| formula | symmetry | case | method | incompressibility [GPa] | measured |
|---|---|---|---|---|---|
| Fr₃RbPt₂BiSb₃ | Pm | - | r2SCAN+rVV10 | 18 | - |
| HfPtGe | Pnma | - | DFT-PBEsol | 194 | - |
| PaSn | Fm3̄m | without spin polarization | r2SCAN+rVV10 | 91 | - |
| Fe₂Ni₅Cu | P4/mmm | - | DFT-r2SCAN | 204 | - |
| Sc₇Zr₂S₁₁ | P1̄ | - | DFT-r2SCAN | 92 | - |
| Y₂NiRuHg₂Zn₆ | R3m | - | DFT-r2SCAN | 106 | - |
| Sc₂Pt₃Si₂ | Pbam | - | DFT-r2SCAN | 179 | - |
| TiV₂O₄ | P3̄m1 | - | DFT-r2SCAN | 122 | - |
| SrO | P6₃/mmc | - | DFT-r2SCAN | 75 | SrO (Fm-3m): bulk modulus = 91.2 GPa |
| NaAlO₂ | I4̄2d | - | r2SCAN+rVV10 | 86 | - |
| HfFe | Cmcm | - | DFT-r2SCAN | 126 | - |
| CrVO4-type VPO₄ | - | - | r2SCAN+U | 119 | - |
| GeSb₂S₄ | R3̄m | - | r2SCAN+rVV10 | 41 | - |
| CoZn | P-6m2 | - | DFT-r2SCAN | 152 | - |
| Th₄NiC₂N₂ | I4/mmm | - | DFT-r2SCAN | 157 | - |
| CaFe₂As₂ | I4/mmm | - | DFT-r2SCAN | 62 | - |
| Fe4CoBe20Al5 | I-4 | - | DFT-PBEsol | 157 | - |
| La₈Ti₅Tc₃O₂₈ | R3̄m | - | r2SCAN+U | 175 | - |
| Ba₂CaTeO₆ | Fm3̄m | - | r2SCAN+rVV10 | 122 | - |
| Co₂GaAs | P2₁ | - | DFT-r2SCAN | 123 | - |
| Ba₃Mg₄Hg₂Bi₆ | C2/m | - | DFT-r2SCAN | 34 | - |
| NaBaBO3 | C2/m | - | DFT-r2SCAN | 73 | - |
| CuV₈O₂₀ | P1̄ | - | DFT-r2SCAN | 81 | - |
| WRh | Pmma | - | DFT-r2SCAN | 314 | - |
| NaSrAs | P4/nmm | - | DFT-r2SCAN | 36 | - |
| Zn3RuO4 | I4/mmm | - | DFT-r2SCAN | 205 | - |
| ThMnSiN | P4/nmm | - | DFT-r2SCAN | 87 | - |
| BiVO₄ | C2 | - | DFT-r2SCAN | 23 | BiVO4 (C2/c): bulk modulus = 150 GPa |
| TaRu₁₆Si₁₅ | Fm3̄m | - | DFT-r2SCAN | 279 | - |
| GaGe₂Sb | I4̄2d | - | r2SCAN+rVV10 | 60 | - |
| Pr₄Mn₈GeSi₃C₄ | Pmm2 | - | DFT-r2SCAN | 94 | - |
| MnCoIrSi | C2 | - | DFT-r2SCAN | 193 | - |